{"formula": "defect chalcopyrite mercury gallium selenide", "sg": "I4̄", "xc": "DFT-LDA", "formation energy [eV per atom]": -0.50}
{"formula": "Sn₃Ge", "sg": "C2/m", "case": "uniaxial strain ε = -0.75% along [100]", "xc": "GGA-PBEsol", "calculated energy band gap [eV]": 0.00}
{"formula": "hcp silver", "sg": "P6₃/mmc", "case": "-3.6% (0001) biaxial strain", "xc": "GFN1-xTB (tight binding)", "average volume per atom [Å³/atom]": 18.4, "experiment": "unstrained Ag (P63/mmc): volume = 17.81 Å³/atom (diffraction)"}
{"formula": "SnSSe", "sg": "P3m1", "case": "+2.4% biaxial strain in the (0001) plane", "xc": "r²SCAN+D3(BJ)", "strain perpendicular to the (0001) plane [%]": -2.131}
{"formula": "Mn₃Se₂", "sg": "P4mm", "xc": "GGA-PBE", "D(E) averaged from about 0.2 eV below to about 0.2 eV above E_F [states/eV per atom]": 0.629, "spin polarisation in the vicinity of the Fermi level [%]": 38.49, "largest local magnetic moment (spin contribution) [Bohr magnetons]": 4.109}
{"formula": "Y₂CoGa₈", "sg": "P4/mmm", "case": "uniaxial strain ε = +1% along [001]", "xc": "GGA-PBE", "D(E) averaged from about 0.4 eV below to about 0.4 eV above E_F [states/eV per atom]": 0.365, "strain energy [meV per atom]": 0.704, "longitudinal stress in uniaxial tension (+) or compression (−) [GPa]": 1.244}
{"formula": "ScGaAlN₃", "sg": "Imm2", "xc": "GGA-PBE", "average high-frequency dielectric constant": 8.027, "orientationally averaged refractive index in the long-wavelength limit": 2.833}
{"formula": "Cs2AgLaCl6", "sg": "Fm-3m", "xc": "GGA-PBE", "bulk modulus K [GPa]": 22}
{"formula": "PbSi9", "sg": "I-4m2", "xc": "GGA-PBEsol", "density ρ [g/cm³]": 3.541, "mean nearest-neighbour distance [Å]": 2.388, "lattice parameter along the a axis [Å]": 3.926, "c lattice constant [Å]": 28.00, "Pb-site bond length averaged over the 4 nearest neighbours [Å]": 2.592}
{"formula": "Cd2Zn3SeTe4", "sg": "R3m", "case": "-0.8% uniaxial strain along [1-100]", "xc": "MACE-MPA-0 (machine-learned potential)", "average volume per atom [Å³/atom]": 31.1}
{"formula": "WSSe", "sg": "R3m", "case": "+0.75% (0001) biaxial strain", "xc": "PBE+D3(BJ)", "lattice parameter along the a axis [Å]": 3.244, "c lattice constant [Å]": 18.48, "density ρ [g/cm³]": 8.723, "mean nearest-neighbour distance [Å]": 2.457, "smallest first-neighbour distance of tungsten [Å]": 2.417, "maximum first-shell bond length around tungsten [Å]": 2.537}
{"formula": "cubic titanium carbide", "case": "+0.75% (001) biaxial strain", "xc": "GGA-PBEsol", "remark": "without LO-TO splitting", "highest-frequency Γ mode without LO–TO splitting [cm^-1]": 546}